{"compound": "DyBO₃", "space_group": "P2₁2₁2₁, #19", "method": "r²SCAN", "static permittivity": 10}
{"compound": "La₂CoAlO₆", "space_group": "R3̄, #148", "method": "r2SCAN+U", "static permittivity": 24}
{"compound": "BiBr₃", "space_group": "C2/m, #12", "method": "r2SCAN+rVV10", "static permittivity": 12}
{"compound": "NaAl(CN₂)₂", "space_group": "C2/m, #12", "method": "r2SCAN+rVV10", "static permittivity": 7}
{"compound": "Ba₂YAsO₆", "space_group": "Fm3̄m, #225", "method": "r²SCAN", "static permittivity": 19}
{"compound": "beta-VO(PO4)", "space_group": "Pnma", "method": "r²SCAN", "static permittivity": 13}
{"compound": "K2Pd(CN)4", "space_group": "C2/m", "method": "HSE", "static permittivity": 4}
{"compound": "ScMoO₄", "space_group": "P1̄, #2", "method": "r2SCAN+rVV10", "static permittivity": 27}
{"compound": "MgWO4", "space_group": "I41/a", "measured": "MgWO4 (P2/c): static permittivity = 18 (298 K, component eps11, 5-500 kHz)", "method": "r²SCAN", "static permittivity": 19}
{"compound": "Na3(BF4)F2", "space_group": "P21/m", "method": "r2SCAN+rVV10", "static permittivity": 6}
{"compound": "Na₃Sc(BO₃)₂", "space_group": "P1̄, #2", "method": "r²SCAN", "static permittivity": 10}
{"compound": "Na₃BN₂", "space_group": "P4₂/mnm, #136", "method": "r²SCAN", "static permittivity": 12}
{"compound": "KScOF₂", "space_group": "P4/mmm, #123", "method": "r²SCAN", "static permittivity": 17}
{"compound": "Li₂Si₆O₁₃", "space_group": "P1̄, #2", "method": "r2SCAN+rVV10", "static permittivity": 4}
{"compound": "AgSbP₂S₆", "space_group": "P2₁, #4", "method": "r²SCAN", "static permittivity": 13}
{"compound": "NaBiTi₂O₆", "space_group": "P1, #1", "measured": "Na0.5Bi0.5TiO3 (rhombohedral perovskite, R3c): static permittivity = 150 (ceramic, 10 K, IR and THz spectroscopy)", "method": "r²SCAN", "static permittivity": 94}